First-principles data

Task: estimate the DD-RSH-CAM with spin-orbit coupling result for HgZnSe₂ [I-42d].
Answer: computed energy band gap 1.2 eV

Q: What does r2SCAN+rVV10 give for alpha-Sn [Fd-3m] (no spin)?
A: The computed energy band gap is 0.0 eV.
In the lab, Sn (Fd-3m) shows a band gap of 0 eV (at an unstated temperature).

Task: estimate the DFT-HSE06 result for KZn₄P₃ [P4/mmm].
Answer: computed energy band gap 1.1 eV

Q: What does GW (G0W0@r2SCAN) give for MgNb2O6 [Pbcn] (start: r²SCAN)?
A: The computed energy band gap is 5.7 eV.
As measured, it has an optical gap of 4.2 eV (single crystal, 15 K, optical absorption edge).